Calculated properties

Compound, Space group, Functional, V/N [Å³ per atom], experimental value
KPb(CO3)2, C2/c, r²SCAN, 14.4, -
ZnMgCaSr, P4mm, r²SCAN, 30.2, -
Ba2CuRhO6, C2/m, r²SCAN, 13.4, -
VU₂K₃Te₆, C2/m, r2SCAN+rVV10, 34.3, -
AuLaBa, Cmcm, r²SCAN, 34.7, -
Ru₄La₇C₉, C2/m, r²SCAN, 18.2, -
TaNbP₃O₁₂, R3c, r²SCAN, 14.4, -
TlGaSe₂O₈, C2/m, r²SCAN, 15.2, -
Pd₂RaS₄, P2₁/m, r²SCAN, 23.2, -
ZnCa₂Si₃, Imm2, r²SCAN, 20.4, -
orthorhombic CuGeO₃, -, r²SCAN, 12.2, volume = 11.95 Å³/atom (diffraction)
YCe₃Cs₄Se₈, R3̄m, r2SCAN+rVV10, 34.2, -
CoZnSr₂O₂Se₂, P3m1, r²SCAN, 20.4, -
Ag₆Si₂O₇, P2₁, r²SCAN, 13.8, volume = 13.73 Å³/atom (diffraction)
CuK₃O₂, P4₁2₁2, r²SCAN, 20.1, -
GaFe₅Ti₂B₂, P4/mbm, r²SCAN, 10.8, -
PdPt₂Si, Cmcm, r²SCAN, 14.8, -
YSi, P21/m, r²SCAN, 21.7, -
Zn₂Mg₂Y₃, C2/m, r²SCAN, 24.0, -
Ni₃Y₂P₄, P4̄m2, r²SCAN, 15.1, -
Cd₂Th, P6/mmm, r²SCAN, 25.4, -
BiZnAu₄La₂, P3̄m1, r²SCAN, 24.0, -
SnSrBa₂O, Imma, r2SCAN+rVV10, 30.5, -
CoTl₄Br₆, Cc, r2SCAN+U+rVV10, 33.7, -